Calculated properties

MACE-MPA-0 (machine-learned potential) predicts that ZrNbTi2O8 (C222) (+2.4% biaxial strain in the (010) plane) has an E_strained − E_unstrained of 9.193 meV per atom and an average in-plane stress (tensile positive) of 4.616 GPa.
PBE predicts that Ti4VCN4 (R3m) (+1% uniaxial strain along [0001], other dimensions held) has a density of states N(E) averaged over approximately EF ± 0.2 eV of 0.478 states/eV per atom, an E_strained − E_unstrained of 1.394 meV per atom and a uniaxial stress (tension positive) of 4.946 GPa.
PBE predicts that InScLi2I6 (Fm-3m, cubic) has an a of 12.29 Å, a density of 3.343 g/cm3 and a mean nearest-neighbour distance of 3.215 Å.
LDA predicts that ZnMg2O3 (P-3m1, trigonal) has a calculated Eg of 2.9 eV.
Stillinger-Weber (force field) gives ZnCd2Te3 (Imm2, orthorhombic) an atomic volume of 32 Å3/atom.
PBEsol predicts that ordered Ge0.75Si0.25O2 (R-3, rhombohedral) (biaxially strained by +2.4% in the (0001) plane, cell otherwise fixed) has an E_strained − E_unstrained of 18.01 meV per atom and an average in-plane stress (tensile positive) of 14.16 GPa.
PBE predicts that MoW2O9 (P-3m1, trigonal) ((0001) in-plane biaxial strain of +2.4%) has an E_strained − E_unstrained of 13.50 meV per atom and an average in-plane stress (tensile positive) of 6.692 GPa.
PBE predicts that CuTlO (Cmcm, orthorhombic) (remark: doubtful: it relaxed to a cell whose proportions differ from the given one's by over 8%) has a softest optical mode frequency at q = 0 (negative if unstable) of -113.1 cm⁻¹.
r2SCAN gives NbO2 (niobium dioxide) (Pa-3, cubic) a density of states N(E) averaged over approximately EF ± 0.4 eV of 0.801 states/eV per atom.
MACE-MPA-0 (machine-learned potential) gives SnMgNa2 (P63/mmc, hexagonal) an atomic volume of 28 Å3/atom. Experimentally, SnMgNa2 (P63/mmc) has a volume of 27.85 Å³/atom (293 K, diffraction).
Stillinger-Weber (force field) gives a free-standing 2D crystal of WSe2 (tungsten diselenide) (strained -1% along both in-plane axes) an E_strained − E_unstrained of 3.080 meV per atom and an average in-plane stress (tensile positive) of -1.612 N/m.
PET-OMAD-S (machine-learned potential) predicts that W3NbTa2 (Cmmm, orthorhombic) has an enthalpy of formation of 0.0 eV per atom.